Computed values

Compound; Space group; Case; experiment; Method; Volume [Å3/atom]
AlBiBrS4Sb; No. 8; -0.8% biaxial strain in the (001) plane; -; HSE06+D3(BJ); 21.9
CoLaSi3; No. 107; -; -; LAK; 17.0
WMoIrPt; Pmmm; -; -; HSE06; 14.8
AgCuIrTi; No. 216; -; -; vdW-DF2; 16.1
bismuth oxysulphide (Bi2O2S); No. 58; +1% uniaxial strain along [001]; -; HSE06; 18.0
1T-PtS2; P-3m1; at 4.5 GPa; PtS2 (P-3m1) at ambient pressure: volume 18.26 Å³/atom (diffraction); SCAN+rVV10; 16.8
Al5PtRu4; No. 123; -; -; r2SCAN+rVV10; 13.3
BeHg3Se2Te2; No. 25; -; -; r2SCAN+rVV10; 28.4
CuOSeY; No. 129; at 2.5 GPa; -; r2SCAN; 15.9
ordered AlAs0.2Sb0.8; No. 160; -; -; SG4; 27.8
ordered MgS0.8Te0.2; No. 119; +1% biaxial strain in the (001) plane; -; PBEsol; 24.5
KO4Rb2Tc; No. 82; -; -; HSE06; 20.7